ZrGeSi2O8 (space group Pm) by PBEsol => volume 9.4 Å³ per atom
TbRhSi3 (space group I4mm), +0.75% biaxial strain in the (001) plane by PBE => volume 17.3 Å³ per atom
Mn2Fe2PbO8 (space group P21/c) by PBE+U => volume 12.4 Å³ per atom
InGaAl2O6 (space group Cm), -2% uniaxial strain along [100] by MACE-MPA-0 (machine-learned potential) => volume 11.1 Å³ per atom
FeNi3B3 (space group Cc), -0.8% biaxial strain in the (001) plane by SevenNet-l3i5 (machine-learned potential) => volume 8.5 Å³ per atom
cubic caesium lead bromide (space group Pm-3m), -1.5% biaxial strain in the (111) plane by PET-OMat-S (machine-learned potential) => volume 42.9 Å³ per atom; vs experiment: unstrained CsPbBr3 (Pm-3m): volume = 40.45 Å³/atom (diffraction)
CdScS2Cl (space group P2/m) by MACE-MPA-0 (machine-learned potential) => volume 24.6 Å³ per atom
Cs2PbO3 (space group Cmc21), at 1 GPa by PET-MAD-S 1.6 (machine-learned potential) (remark: doubtful) => volume 22.1 Å³ per atom
Ga4P2AsSb (space group Amm2) by SevenNet-0 (machine-learned potential) => volume 23.3 Å³ per atom
Ga3P2As (space group P3m1) by MACE-MPA-0 (machine-learned potential) => volume 21.8 Å³ per atom
YSc2InN4 (space group P4mm), -0.75% biaxial strain in the (001) plane by r2SCAN => volume 12.5 Å³ per atom
Pt2GeSi (space group P21/m) by PBEsol => volume 15.6 Å³ per atom
Mg4ZnCdO6 (space group Pm), +0.5% biaxial strain in the (001) plane by r2SCAN => volume 10.1 Å³ per atom
SrNaIn2 (space group Fm-3m), -0.8% uniaxial strain along [110] by PBE => volume 30.5 Å³ per atom
Ga3In2P5 (space group R3m) by GFN1-xTB (tight binding) => volume 23.7 Å³ per atom
perovskite caesium cadmium fluoride, -2.4% biaxial strain in the (001) plane by LDA => volume 16.4 Å³ per atom
rutile manganous fluoride by SevenNet-l3i5 (machine-learned potential) => volume 13.8 Å³ per atom; vs experiment: volume = 13.10 Å³/atom (diffraction)
WOS (space group Cmmm), +2% uniaxial strain along [100] by optB86b-vdW => volume 14.5 Å³ per atom
HgZnS2 (space group P3m1) by PET-OMat-S+D3(BJ) (machine-learned potential) => volume 22.5 Å³ per atom
ZnSiN2 (space group R3m), at 10 GPa by PBE+D3 => volume 10.1 Å³ per atom
GeCO4 (space group Cc) by SevenNet-l3i5 (machine-learned potential) => volume 11.5 Å³ per atom
Ga2MnSi (space group Fm-3m) by PBE (remark: not the ground state) => volume 16.4 Å³ per atom
NaKCl2 (space group P4/mmm) by r2SCAN => volume 27.1 Å³ per atom
rock-salt GaAs (space group Fm-3m) by GFN1-xTB (tight binding) => volume 19.7 Å³ per atom; vs experiment: GaAs (F-43m): volume = 22.59 Å³/atom (diffraction)
zinc-blende aluminum monophosphide (space group F-43m) by TPSS => volume 20.7 Å³ per atom
Ta2CrN3 (space group P-62m) by LAK => volume 11.1 Å³ per atom
AlGe2TaO6 (space group P4/mmm), at 10 GPa by PBEsol => volume 10.9 Å³ per atom
Au2Co7Sn3 (space group P3m1) by PET-OMat-S (machine-learned potential) => volume 14.8 Å³ per atom
elpasolite Cs2NaLaCl6 (space group Fm-3m) by LAK => volume 32.7 Å³ per atom
Ga4PAsSb2 (space group Pm), +1.2% uniaxial strain along [100] by PBE+D3 => volume 26.0 Å³ per atom
hcp columbium by PBE => volume 18.9 Å³ per atom; vs experiment: Nb (Im-3m): volume = 18.56 Å³/atom (diffraction)
dicobalt silicide (space group P-62m), at 5 GPa by PBEsol => volume 10.6 Å³ per atom; vs experiment: Co2Si (Pnma) at ambient pressure: volume = 10.89 Å³/atom (diffraction)